r2SCAN meta-GGA run on calcium mercury arsenide (Ca3Hg2As4) (C2/m, No. 12), keeping the Ca3Zn2As4 lattice finished: θD^el = 266.8 K
r2SCAN meta-GGA run on In2GaPBi2 (I-4m2, No. 119) finished: N(E) within ~0.2 eV of EF = 0.041 states/eV per atom
r²SCAN+D3(BJ) run on Te (P41, No. 76) finished: bulk modulus B = 14 GPa [experimental value: Te (P3121): bulk modulus = 23 GPa (measurement temperature between 1 and 300 K)]
r2SCAN meta-GGA run on SiTe2 (Pa-3, No. 205), -0.8% [111] uniaxial strain finished: cell length a = 6.789 Å, ρ_calc = 6.014 g/cm³, avg. NN distance rNN = 2.781 Å, smallest first-neighbour distance of tellurium = 2.777 Å, longest Te bond length in the first coordination shell = 3.358 Å, ⟨ε⊥⟩ = 0.257 % [experimental value: unstrained SiTe2 (phase not stated): density = 4.39 g/cm³]
LDA (VWN) run on TiNb3C2P2 (P3m1) finished: N(E) within ~0.2 eV of EF = 0.276 states/eV per atom
PET-OMat-S (machine-learned potential) run on intermetallic CoAgSn2 (P-3m1, No. 164) finished: elastic stiffness c44 = 33.40 GPa, νH = 0.346, longitudinal sound speed in the polycrystalline material = 3.686 km s⁻¹, transverse wave speed cT in a polycrystalline solid = 1.790 km s⁻¹, θD^el = 219.4 K
rev-vdW-DF2 run on gallium nitride (GaN) (P63/mmc, No. 194) finished: atomic volume = 15.8 A^3/atom [experimental value: GaN (P63mc): volume = 11.52 Å³/atom (diffraction)]
DFT (PBEsol) run on intermetallic Pt6PbAl (P4/mmm, No. 123) finished: lowest Γ-point phonon frequency excluding acoustic modes (imaginary reported as negative) = 58.85 cm⁻¹
r2SCAN meta-GGA run on Co2ZrSi2 (I4/mmm), +3% biaxial strain in the (100) plane, other dimensions held (remark: doubtful) finished: ΔE vs. the undeformed cell = 32.16 meV atom⁻¹
DFT (PBEsol) run on copper vanadium selenide (Cu3VSe4) (Imm2, No. 44) finished: atomic volume = 19.9 A^3/atom
SevenNet-l3i5 (machine-learned potential) run on Mn6N (P-31m) finished: elastic stiffness c44 = 63.03 GPa, νH = 0.238, longitudinal sound speed in the polycrystalline material = 5.160 km s⁻¹, transverse wave speed cT in a polycrystalline solid = 3.027 km s⁻¹, θD^el = 456.3 K
PET-OMAD-S (machine-learned potential) run on bismuth tungsten oxide (Bi2WO6) (C2/m, No. 12), (100) in-plane biaxial strain of -3% finished: ΔE vs. the undeformed cell = 20.73 meV atom⁻¹, average in-plane stress (σxx + σyy)/2 (tensile > 0) = -8.209 GPa
rev-vdW-DF2 run on scandium selenide (ScSe5) (Cmcm, No. 63) finished: calculated bandgap = 0.00 eV
rev-vdW-DF2 run on zinc aluminum sulfide (ZnAl2S4) (P-3m1, No. 164) finished: calculated bandgap = 0.73 eV [experimental value: ZnAl2S4 (Fd-3m): band gap = 3.5 eV (single crystal, 300 K, optical absorption edge)]
r2SCAN meta-GGA run on intermetallic Mg3Pt2Sn4 (C2/m, No. 12) finished: ⟨dNN⟩ (Sn site, 10-fold coordination) = 3.056 Å
DFT-LDA run on AgYPo2 (Fd-3m, No. 227) (remark: doubtful: it includes the strain energy of another functional's geometry) finished: ΔE relative to the R-3m configuration = 1.763 meV atom⁻¹